Simulation summary

According to r²SCAN, Nd1 S6 Tm3 (space group P2_1/m) (T/K = 300) has a κ_L along a of 2.5 W/mK, a lattice thermal conductivity along [010] of 4.6 W/mK and a c-axis phonon thermal conductivity k_ph of 3.5 W/mK.
According to r²SCAN, monoclinic Ga2S3 (T/K = 300) has a lattice component of thermal conductivity (κ_l) of 8.6 W/mK, a κ_L (isotopically pure) of 8.7 W/mK, a κ_ph with boundary scattering for 100 nm grains of 4.5 W/mK, a phononic thermal diffusivity of 5.1 mm²/s, a heat capacity at constant volume (C_v) of 1.68 MJ/(m³ K) and a specific-heat-weighted anharmonic phonon linewidth in percent of frequency of 0.92.
At the r²SCAN level, Gd2Be2GeO7 (space group P-421m) (at 600 K) shows a lattice component of thermal conductivity (κ_l) of 3.2 W/mK, a κ_L (isotopically pure) of 3.2 W/mK, a κ_ph with boundary scattering for 100 nm grains of 2.4 W/mK, a phononic thermal diffusivity of 0.97 mm²/s, a heat capacity at constant volume (C_v) of 3.30 MJ/(m³ K) and a specific-heat-weighted anharmonic phonon linewidth in percent of frequency of 4.1.
According to r²SCAN, CrTeS (space group F-43m) (at 600 K) (remark: metallic, and in good metals electrons carry most of the heat; the lattice part leaves out scattering by electrons, so may be too high) has a lattice component of thermal conductivity (κ_l) of 0.80 W/mK, a κ_L (isotopically pure) of 0.80 W/mK, a κ_ph with boundary scattering for 100 nm grains of 0.71 W/mK, a phononic thermal diffusivity of 0.45 mm²/s, a heat capacity at constant volume (C_v) of 1.79 MJ/(m³ K) and a specific-heat-weighted anharmonic phonon linewidth in percent of frequency of 6.8.
At the r²SCAN+rVV10 level, ordered AuSe0.5S0.5 (space group Cm) (T/K = 600) shows a lattice component of thermal conductivity (κ_l) of 4.0 W/mK, a κ_L (isotopically pure) of 4.0 W/mK, a κ_ph with boundary scattering for 100 nm grains of 3.1 W/mK, a phononic thermal diffusivity of 2.2 mm²/s, a heat capacity at constant volume (C_v) of 1.81 MJ/(m³ K) and a specific-heat-weighted anharmonic phonon linewidth in percent of frequency of 1.8.
At the r²SCAN level, Ca1 In2 O6 Ti1 (space group R3) (T/K = 300) shows a κ_L along a of 7.8 W/mK, a lattice thermal conductivity along [010] of 7.8 W/mK and a c-axis phonon thermal conductivity k_ph of 7.2 W/mK.
According to r²SCAN+rVV10, Ba6Te2Se3S (space group C2/m) (at 300 K) has a κ_L along a of 2.8 W/mK, a lattice thermal conductivity along [010] of 3.1 W/mK and a c-axis phonon thermal conductivity k_ph of 2.9 W/mK.
At the r²SCAN level, Er3 Ga1 S6 (space group Cmc2_1) (T/K = 600) shows a κ_L along a of 1.8 W/mK, a lattice thermal conductivity along [010] of 1.3 W/mK and a c-axis phonon thermal conductivity k_ph of 1.9 W/mK.
At the r²SCAN level, Ag3 P7 Sn1 (space group P2_1/m) (T/K = 600) shows a κ_L along a of 1.4 W/mK, a lattice thermal conductivity along [010] of 1.3 W/mK and a c-axis phonon thermal conductivity k_ph of 1.4 W/mK.
At the r²SCAN level, Mg2 O4 Si1 (space group Cmc2_1) (T/K = 300) shows a lattice component of thermal conductivity (κ_l) of 9.9 W/mK, a κ_L (isotopically pure) of 10 W/mK, a κ_ph with boundary scattering for 100 nm grains of 7.4 W/mK, a phononic thermal diffusivity of 3.1 mm²/s, a heat capacity at constant volume (C_v) of 3.21 MJ/(m³ K) and a specific-heat-weighted anharmonic phonon linewidth in percent of frequency of 2.3. Measurements on Mg2 O4 Si1 (forsterite, Pnma) find a thermal conductivity of 3.3 W/(m K) (ceramic).
At the r²SCAN level, ZrAl8C7 (space group R-3m) (at 300 K) shows a κ_L along a of 23 W/mK, a lattice thermal conductivity along [010] of 23 W/mK and a c-axis phonon thermal conductivity k_ph of 9.6 W/mK.
According to r²SCAN, Mg2ScTaO6 (space group R3) (at 300 K) has a κ_L along a of 8.3 W/mK, a lattice thermal conductivity along [010] of 8.3 W/mK and a c-axis phonon thermal conductivity k_ph of 8.4 W/mK.
At the r²SCAN+rVV10 level, P2 Se6 Sr2 (space group P2_1/c) (T/K = 600) shows a κ_L along a of 0.72 W/mK, a lattice thermal conductivity along [010] of 0.69 W/mK and a c-axis phonon thermal conductivity k_ph of 0.85 W/mK.
According to r²SCAN+rVV10, Ge1 Te6 Ti1 (space group C2/m) (T/K = 300) has a lattice component of thermal conductivity (κ_l) of 1.7 W/mK, a κ_L (isotopically pure) of 1.7 W/mK, a κ_ph with boundary scattering for 100 nm grains of 1.2 W/mK, a phononic thermal diffusivity of 1.2 mm²/s, a heat capacity at constant volume (C_v) of 1.34 MJ/(m³ K) and a specific-heat-weighted anharmonic phonon linewidth in percent of frequency of 2.0.
According to r²SCAN+rVV10, Ge1 S2 (space group Ibam) (T/K = 300) has a lattice component of thermal conductivity (κ_l) of 6.8 W/mK, a κ_L (isotopically pure) of 7.1 W/mK, a κ_ph with boundary scattering for 100 nm grains of 5.2 W/mK, a phononic thermal diffusivity of 4.8 mm²/s, a heat capacity at constant volume (C_v) of 1.41 MJ/(m³ K) and a specific-heat-weighted anharmonic phonon linewidth in percent of frequency of 2.1.
According to r²SCAN, monoclinic Pt3Si (T/K = 600) (remark: metallic, and in good metals electrons carry most of the heat; by r2SCAN, their part is 26 W/(m K) at 300 K; the lattice part leaves out scattering by electrons, so may be too high) has a lattice component of thermal conductivity (κ_l) of 1.4 W/mK, a κ_L (isotopically pure) of 1.4 W/mK, a κ_ph with boundary scattering for 100 nm grains of 1.2 W/mK, a phononic thermal diffusivity of 0.50 mm²/s, a heat capacity at constant volume (C_v) of 2.73 MJ/(m³ K) and a specific-heat-weighted anharmonic phonon linewidth in percent of frequency of 5.6.
At the r²SCAN+U level, Ni2 O8 Te3 (space group C2/c) (T/K = 600) shows a κ_L along a of 2.0 W/mK, a lattice thermal conductivity along [010] of 1.8 W/mK and a c-axis phonon thermal conductivity k_ph of 2.3 W/mK.
At the r²SCAN level, Be1 Cd2 O3 (space group Cmc2_1) (T/K = 600) shows a lattice component of thermal conductivity (κ_l) of 2.8 W/mK, a κ_L (isotopically pure) of 2.8 W/mK, a κ_ph with boundary scattering for 100 nm grains of 2.2 W/mK, a phononic thermal diffusivity of 0.89 mm²/s, a heat capacity at constant volume (C_v) of 3.17 MJ/(m³ K) and a specific-heat-weighted anharmonic phonon linewidth in percent of frequency of 6.0.
At the r²SCAN level, Al1 Cr4 Cu1 Se8 (space group F-43m) (T/K = 600) shows a lattice component of thermal conductivity (κ_l) of 4.6 W/mK, a κ_L (isotopically pure) of 4.7 W/mK, a κ_ph with boundary scattering for 100 nm grains of 2.7 W/mK, a phononic thermal diffusivity of 2.3 mm²/s, a heat capacity at constant volume (C_v) of 1.97 MJ/(m³ K) and a specific-heat-weighted anharmonic phonon linewidth in percent of frequency of 2.0.
According to r²SCAN+U, Mn1 O6 Sr2 U1 (space group P2_1/c) (T/K = 600) has a lattice component of thermal conductivity (κ_l) of 1.8 W/mK, a κ_L (isotopically pure) of 1.8 W/mK, a κ_ph with boundary scattering for 100 nm grains of 1.6 W/mK, a phononic thermal diffusivity of 0.64 mm²/s, a heat capacity at constant volume (C_v) of 2.77 MJ/(m³ K) and a specific-heat-weighted anharmonic phonon linewidth in percent of frequency of 7.7.
According to r²SCAN, M-DyTaO4 (T/K = 600) has a κ_L along a of 3.6 W/mK, a lattice thermal conductivity along [010] of 2.5 W/mK and a c-axis phonon thermal conductivity k_ph of 3.5 W/mK.
At the r²SCAN+rVV10 level, SnTe (space group R3m) (at 300 K) (remark: These force constants put the top of the spectrum at 143 cm⁻¹, where frozen waves give 133, so the fit is doubtful) shows a κ_L along a of 2.6 W/mK, a lattice thermal conductivity along [010] of 2.6 W/mK and a c-axis phonon thermal conductivity k_ph of 2.4 W/mK. As measured, SnTe (Fm-3m) has a thermal conductivity of 3.78 W/(m K) (polycrystal, 323 K, less the electrons' part, laser flash) and a thermal conductivity of 9.1 W/(m K) (300 K).
At the r²SCAN+U level, LuTiO3 (space group Pnma) (at 600 K) shows a κ_L along a of 2.7 W/mK, a lattice thermal conductivity along [010] of 2.4 W/mK and a c-axis phonon thermal conductivity k_ph of 2.4 W/mK.
According to r²SCAN+U, Mn1 O6 Sr2 Ti1 (space group P4/mmm) (T/K = 300) has a lattice component of thermal conductivity (κ_l) of 7.5 W/mK, a κ_L (isotopically pure) of 7.6 W/mK, a κ_ph with boundary scattering for 100 nm grains of 6.4 W/mK, a phononic thermal diffusivity of 2.6 mm²/s, a heat capacity at constant volume (C_v) of 2.87 MJ/(m³ K) and a specific-heat-weighted anharmonic phonon linewidth in percent of frequency of 3.1.